First-principles data

orthorhombic NbW3Se8 in Imm2, -4.5% [001] uniaxial strain / PBE+D3(BJ) / unit cell dimension a 3.355 Å / unit cell dimension b 25.46 Å / c 5.487 Å / D_calc 9.040 g/cm^3 / mean nearest-neighbour distance 2.518 Å / shortest center-to-vertex distance in the W coordination polyhedron 2.507 Å
Y2O2Se in I4/mmm / PBEsol / unit cell dimension a 3.789 Å / c 11.95 Å / D_calc 5.591 g/cm^3 / mean nearest-neighbour distance 2.414 Å / shortest center-to-vertex distance in the Se coordination polyhedron 3.265 Å / longest Se bond length in the first coordination shell 4.108 Å
monoclinic WMo4As4P in Cm / PBEsol / unit cell dimension a 14.39 Å / unit cell dimension b 3.292 Å / c 6.601 Å / D_calc 9.604 g/cm^3 / mean nearest-neighbour distance 2.488 Å / interaxial angle β in the conventional cell 96.59 degrees
monoclinic K2TaNbO6 in Pm, +3% [001] uniaxial strain / PBEsol / unit cell dimension a 3.968 Å / unit cell dimension b 3.960 Å / c 8.227 Å / D_calc 5.755 g/cm^3 / mean nearest-neighbour distance 2.092 Å / shortest center-to-vertex distance in the O coordination polyhedron 1.872 Å
Ta3Nb2C5 in C2/m, -1.2% biaxial strain in the (001) plane / PBE / unit cell dimension a 10.39 Å / unit cell dimension b 3.128 Å / c 7.798 Å / D_calc 11.85 g/cm^3 / mean nearest-neighbour distance 2.215 Å / shortest center-to-vertex distance in the C coordination polyhedron 2.209 Å
ZrMn2 Laves phase, moments aligned ferromagnetically / PBEsol / unit cell dimension a 4.859 Å / c 8.097 Å / D_calc 8.068 g/cm^3 / mean nearest-neighbour distance 2.556 Å; vs measured: ZrMn2 (C14, P63/mmc): a = 5.03 Å (X-ray diffraction)
ZrTiO4 in Pmn21, +3% uniaxial strain along [100] / PBE / unit cell dimension a 4.047 Å / unit cell dimension b 6.326 Å / c 9.117 Å / D_calc 2.889 g/cm^3 / mean nearest-neighbour distance 1.901 Å / shortest center-to-vertex distance in the Zr coordination polyhedron 1.980 Å; vs measured: unstrained ZrTiO4 (orthorhombic, Pbcn): density = 5.15 g/cm³ (theoretical density from unit cell)
rock salt PbSe / r2SCAN / unit cell dimension a 6.179 Å / D_calc 8.059 g/cm^3 / mean nearest-neighbour distance 3.089 Å / shortest center-to-vertex distance in the Se coordination polyhedron 3.089 Å / longest Se bond length in the first coordination shell 3.089 Å; vs measured: a = 6.147 Å (300 K), density = 8.1 g/cm³ (300 K)
rhombohedral GaInN2 in R-3m / PBEsol / unit cell dimension a 3.138 Å / c 15.45 Å / D_calc 8.035 g/cm^3 / mean nearest-neighbour distance 2.189 Å / shortest center-to-vertex distance in the In coordination polyhedron 2.296 Å / longest In bond length in the first coordination shell 2.296 Å
trigonal V2Ag9Al3 in P-3m1 / PBE / unit cell dimension a 5.788 Å / c 9.063 Å
monoclinic ScInSi2O7 in C2, P = 3 GPa / PBEsol / unit cell dimension a 6.542 Å / unit cell dimension b 8.509 Å / c 4.699 Å / D_calc 4.264 g/cm^3 / mean nearest-neighbour distance 1.719 Å / shortest center-to-vertex distance in the Sc coordination polyhedron 2.065 Å
triclinic HfNF in P-1, (001) biaxial strain, ε = +1% / PBE / unit cell dimension a 5.629 Å / unit cell dimension b 5.669 Å / c 5.763 Å / D_calc 8.399 g/cm^3 / mean nearest-neighbour distance 2.075 Å / shortest center-to-vertex distance in the F coordination polyhedron 2.103 Å
hexagonal Zn4InGaO7 in P63/mmc / PBE / unit cell dimension a 3.325 Å / c 33.30 Å / D_calc 5.814 g/cm^3 / mean nearest-neighbour distance 1.997 Å; vs measured: a = 3.285, c = 32.906 Å (single crystal, single-crystal XRD)
rhombohedral ZrTiN2 in R-3m / r2SCAN / unit cell dimension a 3.133 Å / c 15.27 Å / D_calc 6.413 g/cm^3 / mean nearest-neighbour distance 2.189 Å
orthorhombic Ba2TmCoTe5 in Cmc21 / PBE / unit cell dimension a 4.493 Å / unit cell dimension b 20.14 Å / c 14.11 Å
cubic InB3P4 in P-43m / PBE / unit cell dimension a 4.930 Å / D_calc 3.757 g/cm^3 / mean nearest-neighbour distance 2.107 Å / shortest center-to-vertex distance in the In coordination polyhedron 2.362 Å / longest In bond length in the first coordination shell 2.362 Å